Calculated properties

layered perovskite K₂MnF₄; MACE-MPA-0 (machine-learned potential); average volume per atom: 17.5 Å³/atom
ordered CdSe₀.₂Te₀.₈ (space group Imm2); PET-OMat-S (machine-learned potential); VRH shear modulus G: 13.80 GPa; E_Hill: 36.69 GPa; Poisson's ratio (Voigt–Reuss–Hill average): 0.329; longitudinal acoustic velocity (polycrystalline average): 3.148 km s⁻¹; transverse sound velocity vt of the polycrystalline aggregate: 1.589 km s⁻¹; elastic-constant Debye temperature TD: 162.2 K
Ge3Si3N8 (space group R3), -2.4% uniaxial strain along [0001]; PBE+D3; electron effective mass: 0.39 m0
GePb5C5Sn (space group Cm), +2% biaxial strain in the (001) plane; PET-OMAD-S (machine-learned potential); strain energy: 8.229 meV/atom; average of the two in-plane principal stresses (tension taken as positive): 3.265 GPa
PbTiO₃ (space group Pm-3m), in the PbZrO₃ lattice; revTPSS (remark: doubtful); electron effective mass: 0.77 m0
WMo₂N₃ (space group P-3m1); PW91 (remark: doubtful: it includes the strain energy of another functional's geometry); enthalpy of formation: -0.36 eV atom⁻¹
In₄AlSb₂As₃ (space group C2); DFT-PBE (remark: doubtful: it includes the strain energy of another functional's geometry); enthalpy of formation: -0.21 eV atom⁻¹
rocksalt PbTe; DFT-PBE (remark: doubtful); orientationally averaged electronic relative permittivity εr,∞: 26.95; mean long-wavelength refractive index: 5.191 [expt.: electronic permittivity 34.3 (8e+18 carriers per cm³, 300 K, p-type, infrared reflectivity), refractive index 5.7 (rock salt, 300 K)]
quartz (SiO₂) (space group P3₁21); DFT-HSE06; calculated VBM–CBM gap: 7.67 eV [expt.: band gap 9.0 eV (quartz, approximate)]
CdSnO₂ (space group P4/nmm), under an applied pressure of 2 GPa; DFT (LDA); electron effective mass: 0.58 m0
double perovskite Sr₂MgWO₆ (space group I4/m); DFT-PBE (remark: doubtful); mh* (harmonic average over directions): 1.944 m0
goethite (HFeO2) (space group Pnma), no spin; DFT-PBE; a: 9.528 Å; length of lattice vector b: 2.919 Å; lattice constant c: 4.361 Å; calculated density: 4.866 g/cm³; average nearest-neighbor distance: 1.394 Å [expt.: HFeO2 (Pnma): a = 9.956, b = 3.021, c = 4.608 Å (295 K, on the paper's own axes); HFeO2 (goethite, Pnma): density 4.268 g/cm³]
CaCoNiAs₂ (space group I-4m2); DFT-PBEsol; enthalpy of formation: -0.66 eV atom⁻¹
LuPb2NbO6 (space group P4/mmm); DFT-r2SCAN; a: 4.166 Å; lattice constant c: 8.268 Å; calculated density: 9.005 g/cm³; average nearest-neighbor distance: 2.178 Å
Sn₂GeSiO₈ (space group Pm), +1% biaxial strain parallel to (001); PBE+D3(BJ); calculated minimum direct band gap: 0.977 eV
Ge₂Ga₂Te₅ (space group P-3m1); optB88-vdW; enthalpy of formation: -0.17 eV atom⁻¹
NbZrSiO6 (space group P3m1); WC (remark: doubtful: it includes the strain energy of another functional's geometry); enthalpy of formation: -2.68 eV atom⁻¹
TiWC (space group P3m1); DFT-PBEsol; elastic modulus C13: 133.9 GPa; elastic modulus C33: 485.0 GPa; elastic modulus C44: 102.9 GPa; Poisson's ratio (Voigt–Reuss–Hill average): 0.291; longitudinal acoustic velocity (polycrystalline average): 6.214 km s⁻¹; transverse sound velocity vt of the polycrystalline aggregate: 3.376 km s⁻¹
AgAuTcCl6 (space group R3); DFT (LDA); average volume per atom: 20.5 Å³/atom
HfV2TiO8 (space group Cmm2); PW91; D(E) averaged from about 0.4 eV below to about 0.4 eV above EF: 0.368 states/eV per atom; spin polarization around the Fermi energy: 93.37 %; maximum local spin moment: 0.991 μ_B
ordered Mg₀.₅Zn₀.₅F₂ (space group I4₁/amd), under an applied pressure of 2.5 GPa; PBE+D3 (remark: doubtful); mh* (harmonic average over directions): 2.268 m0
spinel CdAl₂S₄; DFT (LDA); enthalpy of formation: -1.13 eV atom⁻¹
InGa₂AlP₄ (space group Cm); DFT-PBE; calculated density: 3.791 g/cm³; average nearest-neighbor distance: 2.404 Å; a: 14.74 Å; length of lattice vector b: 3.962 Å; lattice constant c: 6.859 Å; lattice angle β of the conventional cell: 117.6 degrees
PdAg₃Sn₄ (space group P2/m); r2SCAN+rVV10 (remark: doubtful: it includes the strain energy of another functional's geometry); enthalpy of formation: -0.08 eV atom⁻¹